First-principles data

Formula & Space group & Method & Result & measured \\
\hline
V3Si & Fm-3m & r²SCAN & mean atomic volume 13.0 Å^3/atom & V3Si (Pm-3n): volume 13.24 Å³/atom (diffraction) \\
W3Mg2Si4 & P2_1/c & r²SCAN & crystal density 8.56 g/cm3; cohesion energy 5.24 eV/atom; density of states at the Fermi level 0.17 per eV per atom & - \\